Computed values

[DFT-PBE] WTiN [P31m], (0001)-plane biaxial strain: -1.2%: density of states within about 0.2 eV of the Fermi energy = 0.412 states/eV per atom, E_strain = 5.549 meV atom⁻¹, average in-plane stress (tensile positive) = -5.809 GPa
[DFT-PBE] ordered ZnS₀.₅Se₀.₅ [P3m1], uniaxial strain ε = +0.75% along [112̄0]: lowest optical phonon frequency at Γ (imaginary shown as negative) = 60.02 cm-1
[DFT-r2SCAN] Ba₂SbVO₆ [Amm2]: average volume per atom = 23.8 Å³/atom
[vdW-DF-cx] pyrite-type palladium diselenide: calculated energy band gap = 0.00 eV; vs measured: PdSe2 (layered pentagonal, Pbca): band gap 0.5 eV (optical transmission and reflection)
[PBE+D3(BJ)] MgP₂TiTe₆ [C2] (remark: not the ground state): mean first-shell distance ⟨R⟩ for the Te site = 2.521 angstrom
[DFT-PBEsol] VMoTa₃C₅ [R3m], (112̄0)-plane biaxial strain: +0.5%: density of states within about 0.2 eV of the Fermi energy = 0.449 states/eV per atom
[DFT-r2SCAN] rock-salt NaF [Fm-3m], +2% biaxial strain in the (001) plane: average in-plane stress (tensile positive) = 2.289 GPa
[DFT-PBE] NbTiN₂ [R3̄m]: density of states within about 0.4 eV of the Fermi energy = 0.444 states/eV per atom, energy per atom referenced to the P4/mmm atomic arrangement = -15.82 meV atom⁻¹
[PET-OMat-S (machine-learned potential)] RhLaAs [I4₁md], uniaxial strain ε = +3% along [110]: average volume per atom = 22.5 Å³/atom; vs measured: unstrained RhLaAs (I41md): volume 21.84 Å³/atom (diffraction)
[MACE-MPA-0 (machine-learned potential)] SnMn₂V [Ama2]: average volume per atom = 15.0 Å³/atom
[DFT-PBE] Zr₂LaKO₆ [P4/mmm]: Hill shear modulus = 83.09 GPa, aggregate Young's modulus Y (VRH) = 211.5 GPa, elastic constant C11 = 286.6 GPa, elastic constant C12 = 67.70 GPa, elastic constant C13 = 93.56 GPa
[PBEsol+D3] Zn₂BeS₂Te [Imm2]: calculated direct band gap = 1.342 eV
[DFT-PBEsol] Cu₅In₃O₄ [Pm], under 8 GPa pressure: average volume per atom = 13.3 Å³/atom
[DFT-PBEsol] WMoGeSi3 [Cm], +1% biaxial strain in the (001) plane: density of states within about 0.2 eV of the Fermi energy = 0.115 states/eV per atom, E_strain = 4.123 meV atom⁻¹, average in-plane stress (tensile positive) = 4.801 GPa
[DFT-PBE] ordered Na₂AuSb₀.₅As₀.₅ [Amm2], (100)-plane biaxial strain: -0.75%: average volume per atom = 24.7 Å³/atom
[PET-OMat-S (machine-learned potential)] Zn₂FeNb [P4/mmm]: K_0 = 126 GPa
[SCAN] theta-tantalum nitride, (0001)-plane biaxial strain: -4.5%: density of states within about 0.2 eV of the Fermi energy = 0.026 states/eV per atom, E_strain = 125.4 meV atom⁻¹, average in-plane stress (tensile positive) = -44.95 GPa
[DFT-r2SCAN] Ga₃N₂As [P3m1], (0001)-plane biaxial strain: +1%: lattice parameter a = 3.473 angstrom, unit cell dimension c = 8.613 angstrom, mass density = 5.759 g/cm³, average nearest-neighbor distance = 2.033 angstrom, minimum distance from N to its nearest neighbors = 1.946 angstrom, maximum first-shell bond length around nitrogen = 2.081 angstrom
[PBEsol+D3] Al2AsSb [R3m], +1.6% biaxial strain in the (10-10) plane: calculated energy band gap = 0.24 eV
[MACE-MPA-0 (machine-learned potential)] InGaAsBi [Cm]: average volume per atom = 31.3 Å³/atom
[DFT-PBEsol] Zn₆S₂Se₃Te [Cm], uniaxial strain ε = -1.2% along [010]: effective mass of electrons = 0.11 m₀
[DFT-PBE] TaMoSe4, sheet: density of states within about 0.2 eV of the Fermi energy = 0.577 states/eV per atom
[PET-OMAD-S+D3(BJ) (machine-learned potential)] GeSi3O8 [Pmmm], +0.8% biaxial strain in the (001) plane: average volume per atom = 8.3 Å³/atom
[HSE03] BiCuF₄ [R3̄m], under 2.5 GPa pressure: calculated direct band gap = 2.426 eV